Simulation summary

Q: What does r²SCAN give for orthorhombic Co6 Ge1 Mn5 (Immm)?
A: The density is 8.45 g/cm3, the formation energy ΔE_cp relative to the most competing phases is 46 meV/atom, the energy of cohesion is 4.20 eV/atom and the Fermi-level density of states is 0.53 per eV per atom.

Q: What does the study of doping limits (r2SCAN+rVV10, against HSE06's band edges) give for rhombohedral Bi1 S3 Sc1 (R3c)?
A: The n-type doping limit (E_CBM − E_F) is 0.84 eV and the p-type pinning energy relative to the VBM is 0.23 eV.

Q: What does r²SCAN give for rhombohedral Hf2 O12 Rb1 Sb3 (R-3c)?
A: The calculated bandgap is 3.60 eV.

Task: estimate the r2SCAN+D4 result for monoclinic titanium triselenide(100) (P2_1/m).
Answer: specific surface energy 0.24 J/m2

Task: estimate the r²SCAN result for tetragonal Ba1 Cu2 Se2 (I4/mmm).
Answer: calculated bandgap 0.69 eV
In the lab, Ba1 Cu2 Se2 (Pnma) shows a band gap of 1.8 eV (powder, 295 K, diffuse reflectance).

Task: estimate the r²SCAN result for trigonal Ni1 O6 Os2 (P321).
Answer: modulus of rigidity 117 GPa and Young modulus 304 GPa

Task: estimate the an optimally tuned hybrid (PBE-based) result for monoclinic Ga1 Nd1 Te2 (P2_1/m) (remark: 4f levels left out).
Answer: offset of the lowest direct gap above the band gap, calculated with the optimally tuned hybrid 0.07 eV, optimally tuned α_SR 23.0 % and second central moment of the Wannier function used in the tuning procedure 7.44 Å²

Task: estimate the r²SCAN result for B2 TiRu(221).
Answer: specific surface energy 3.07 J/m2

Task: estimate the the study of adsorption in HSE06 (starting from r2SCAN+rVV10's structures) result for monoclinic Ag3 F2 Se1(10-2) (P2_1/c) (slab: large).
Answer: energy of adsorption of CO from the Heyd–Scuseria–Ernzerhof (HSE06) functional -0.34 eV

Task: estimate the HSE06 result for monoclinic Cr1 In15 P8 Sb8 (C2).
Answer: calculated bandgap 0.23 eV

Task: estimate the r²SCAN result for orthorhombic Y2 Zn3 (Cmcm).
Answer: calculated bandgap 0.00 eV

Task: estimate the r²SCAN result for tetragonal Ag1 Te2 Y1(001) (P-42_1m).
Answer: ionization potential 5.30 eV

Task: estimate the r2SCAN+rVV10 result for tetragonal Ag1 Ba2 O4 Sc1 (P4/mmm).
Answer: modulus of rigidity 36 GPa and Young modulus 96 GPa

Task: estimate the r²SCAN result for triclinic Fe13 Ge2 (P-1).
Answer: modulus of rigidity 76 GPa and Young modulus 197 GPa

Q: What does r²SCAN give for the (131) surface of Zr5TiN6 (C2/m)?
A: The specific surface energy is 1.53 J/m2.

Task: estimate the HSE06 result for tetragonal Ga2 O6 Sr3 (I4/mmm).
Answer: calculated direct band gap 3.57 eV

Task: estimate the r2SCAN, against HSE06's band edges result for interstitial K in In4SnSe4 (Pa-3).
Answer: deepest defect transition level, from the nearer of the VBM and CBM 0.22 eV

Task: estimate the HSE06 result for CuIn3Se5 (C2221).
Answer: calculated bandgap 0.90 eV
In the lab, CuIn3Se5 (phase not stated) shows a band gap of 1.23 eV.

Task: estimate the HSEsol result for AgMg15Si16O48 (Cmm2) (remark: the magnetic order is undecided).
Answer: maximum local magnetic moment 0.48 μB and magnetization 0.02 T

Task: estimate the r2SCAN+U+rVV10 result for orthorhombic calcium manganite(100) (Pnma).
Answer: specific surface energy 1.62 J/m2

Q: What does r²SCAN give for orthorhombic Mn4 Nd1 Si2 (Cmmm)?
A: The density is 5.77 g/cm3, the formation energy ΔE_cp relative to the most competing phases is 28 meV/atom and the Fermi-level density of states is 0.60 per eV per atom.

Q: What does the study of a defect in HSE06 (with r2SCAN's lattice and size correction) give for I on Zr's site in HfZrO4 (P-1)?
A: The HSE06 donor ionization energy is 2.36 eV, the HSE06 acceptor ionisation energy of the defect, measured from the top of the valence band is 3.07 eV and the deepest defect level from the nearest band edge (HSE06) is 2.36 eV.

Q: What does G0W0 from r2SCAN give for tetragonal Ga4 Sb2 Sn1 Te1 (I-42m) (start: r²SCAN)?
A: The minimum direct G0W0 band gap (r2SCAN starting point) is 0.60 eV and the E_g,dir − E_g (G0W0 on r2SCAN) is 0.00 eV.

Q: What does r2SCAN with the RPA's correction give for a neutral Cu vacancy in ZrPd2Cu (I4/mmm)?
A: The Cu vacancy formation energy with RPA correction is 1.43 eV.